## Sr<sub>3</sub>Be<sub>3</sub>Sb<sub>2</sub>AsH<sub>3</sub> (R3)
r²SCAN results
calculated band gap E<sub>g</sub>: 1.82 eV

## SnSi2 (Imma), at 1 GPa
revTPSS results
calculated band gap E<sub>g</sub>: 0.00 eV

## Ca<sub>2</sub>AlCoO<sub>5</sub> (calcium aluminum cobalt oxide) (P1)
HSE results
remark: not the ground state
calculated band gap E<sub>g</sub>: 2.53 eV

## Hg2GeTe4 (I-4)
WC results
remark: doubtful: the gap is so narrow that the bands may be crossed or inverted
calculated band gap E<sub>g</sub>: 0.13 eV
lab value: band gap = 0.4 eV (polycrystal, Goldsmid-Sharp estimate from the measured Seebeck maximum)

## Ga<sub>3</sub>AlP<sub>2</sub>As<sub>2</sub> (Amm2)
r²SCAN0 results
calculated band gap E<sub>g</sub>: 2.80 eV

## Sr-Zn-Sn compound SrZnSn<sub>3</sub> (I4mm)
rVV10 results
calculated band gap E<sub>g</sub>: 0.00 eV

## Na<sub>3</sub>LuCl<sub>6</sub> (sodium lutetium chloride) (R3)
HSE results
calculated band gap E<sub>g</sub>: 6.80 eV

## MgLu<sub>2</sub>SiO<sub>6</sub> (R-3)
AM05 results
calculated band gap E<sub>g</sub>: 5.13 eV